La16Al13 (P-62m): theory against experiment

Volume: expt.: 28.16 Å³/atom (diffraction) | calculated: DFT-r2SCAN 28.29 Å³/atom; DFT-PBEsol 26.84 Å³/atom